Q: What does PBE give for Hf-site Bi (Bi_Hf) in HfTiBN (R3m, #160) (substituted fraction x = 1/7)?
A: The substitution energy is 6.74 eV.

Task: estimate the PBEsol result for Ni-site Au (Au_Ni) in ThNi2 (Fd-3m, #227) (substituted fraction x = 1/16).
Answer: substitution energy 0.12 eV

Q: What does PBEsol give for a neutral C interstitial (C_i) in Nb (Im-3m, #229) (32-atom simulation cell)?
A: The near-Fermi-level density of states (DOS, window half-width ≈ 0.4 eV) is 1.134 states/eV per atom.

Q: What does PBEsol give for Cd2SSe (P3m1, #156)?
A: The a is 4.204 Å, the c lattice constant is 6.865 Å, the density is 5.308 g/cc, the average distance from each atom to its closest neighbor is 2.548 Å and the shortest nearest-neighbor distance is 2.520 Å.

Q: What does rSCAN give for GaAl (R-3m) (remark: doubtful: it includes the strain energy of another functional's geometry)?
A: The E_form is 0.09 eV atom⁻¹.

Task: estimate the PET-OMAD-S (machine-learned potential) result for a (11-20) slab of MgCdAsCl (P3m1, #156) (4.4 Å thin film).
Answer: surface formation energy 0.24 J/m^2

When Si0.5Ge0.5 (alloy, amorphous) is measured, the optical gap is 1.43 eV (film, hydrogenated a-Si,Ge:H, about 50 at.% Ge, magnetron sputtered, Tauc plot).
Task: estimate the HSE06@PBE result for a neutral Si antisite on the Ge site (Si_Ge) in wurtzite SiGe (P6_3mc, #186) (36-atom simulation cell).
Answer: calculated maximum gap around the Fermi energy 0.956 eV and calculated HOMO-LUMO energy gap ΔEHL 0.956 eV

Measurements on Cu2SnS3 (Cc) find an ionisation energy of 5.18 eV (powder, photoemission yield spectroscopy).
Task: estimate the HSEsol result for the (010) surface of Cu2SnS3 (Cc) (16.9 Å film).
Answer: ionization potential (IP) 5.45 eV

Q: What does SevenNet-l3i5 (machine-learned potential) give for a neutral Rb monovacancy (V_Rb) (site 1 of 2) in hexagonal RbMgF3 (P6_3/mmc, #194) (30-atom simulation cell, with respect to the elemental phases)?
A: The E_f is 5.41 eV.

Q: What does PBE give for Te-site Sb (Sb_Te) (site 3 of 3) in W2SeTe3 (P3m1, #156) (substituted fraction x = 1/12) (remark: doubtful: it includes the strain energy of another functional's geometry)?
A: The substitution energy is 1.16 eV.

Q: What does r2SCAN give for Pt substituting for Rh in YRh2Si2 (I4/mmm) (1 in 10)?
A: The a is 4.040 Å, the c lattice constant is 9.982 Å, the mean distance between the dopant and its 4 nearest neighbours is 2.440 Å and the change in average atomic volume is 0.200 %.

Q: What does PBE+D3(BJ) give for TaMo3S6Se2 (Pm, #6)?
A: The a is 5.574 Å, the unit-cell edge length b is 3.220 Å, the c lattice constant is 12.20 Å and the lattice parameter β (conventional cell) is 90.21 °.